Within AM05, ZrVN2 (P-6m2) (remark: doubtful) is found to have an avg. Fermi velocity vF of 3.113 10⁵ m/s.
Within GFN1-xTB (tight binding), Ge2Si (I-4m2) (remark: without LO-TO splitting) is found to have an ω_max(Γ) of 325 cm-1.
Within PBEsol, ZrTiSi4 (Amm2) (+3% biaxial strain parallel to (001)) is found to have a longest Si bond length in the first coordination shell of 3.066 angstrom and a lattice strain perpendicular to the (001) planes of -2.163 %.
rock-salt KBr was studied in PBEsol (remark: without LO-TO splitting), where its ω_max(Γ) equals 112 cm-1. When KBr (Fm-3m) is measured, the highest zone-centre phonon is 115 cm⁻¹ (film, far-infrared transmission).